ordered Mg₀.₂Hg₀.₈Se₀.₄Te₀.₆ (space group R3m) by r2SCAN → volume 32.7 Å³/atom
Cu₂V₂Ti₃Ta (space group Pmm2) by PBEsol → volume 14.3 Å³/atom
GaHg₂AgTe₄ (space group I-42m), +1.2% biaxial strain in the (001) plane by BEEF-vdW → volume 35.6 Å³/atom
TiBi₂CaO₆ (space group R3), at 6 GPa by PBEsol → volume 13.0 Å³/atom
Cu₂Ni (space group P-3m1) by MEAM (force field) → volume 11.5 Å³/atom
MoSi2-type AlCr₂, -0.8% biaxial strain in the (110) plane by HISS → volume 11.9 Å³/atom
Al₃P₂As (space group P3m1) by GFN1-xTB (tight binding) → volume 21.5 Å³/atom
PdZnCu₂ (space group Fm-3m) by rev-vdW-DF2 → volume 13.1 Å³/atom
SrNb2Si2C (space group P4/mmm) by rVV10 → volume 18.5 Å³/atom
β-AuTi₃ by r2SCAN → volume 16.4 Å³/atom [measured: volume 16.54 Å³/atom (diffraction)]
Ag₅Pd (space group Cmmm), +2.4% biaxial strain in the (100) plane by HSE06 → volume 17.4 Å³/atom
InLiSeTe (space group R3m) by vdW-DF-C09 → volume 29.6 Å³/atom
ordered SrMo₀.₅W₀.₅O₃ (space group P-1) by HISS → volume 12.5 Å³/atom
CoMo₂Ti (space group Imm2) by PBEsol → volume 14.1 Å³/atom
ordered Sr₀.₂₅Ca₀.₇₅S (space group P4/mmm), -0.75% uniaxial strain along [110] by HSE06 → volume 24.2 Å³/atom
CoLuSi (space group P4/nmm) by PBEsol → volume 15.8 Å³/atom